Calculations on Fe2(SeO3)3 (space group P63/m) with r2SCAN0 yield a volume of 14 Å³ per atom. In the lab, it shows a volume of 14.04 Å³/atom (293 K, diffraction). With BEEF-vdW, we obtain for CuSe3Br (space group Pmna) a volume of 29 Å³ per atom. Experimentally, CuSe3Br (Pmna) has a volume of 24.80 Å³/atom (diffraction). Calculations on rock-salt LuN with r2SCANh yield a volume of 13 Å³ per atom. When it is measured, the volume is 13.53 Å³/atom (diffraction). With LAK, we obtain for rhombohedral CrBr3 a volume of 28 Å³ per atom. When it is measured, the volume is 25.74 Å³/atom (diffraction). Calculations on skutterudite CoAs3 with HSE yield a volume of 17 Å³ per atom. Measurements on it find a volume of 17.26 Å³/atom (diffraction). Calculations on L12 CrPt3 (space group Pm-3m) with OFR2 yield a volume of 15 Å³ per atom. As measured, it has a volume of 14.52 Å³/atom (diffraction). With revPBE+D3, we obtain for rock-salt LaSe (space group Fm-3m) a volume of 27 Å³ per atom. In experiments on it, the volume is 27.82 Å³/atom (diffraction). With B3LYP, we obtain for Mn5Si3O12 garnet a volume of 11 Å³ per atom. Measurements on it find a volume of 10.40 Å³/atom (diffraction).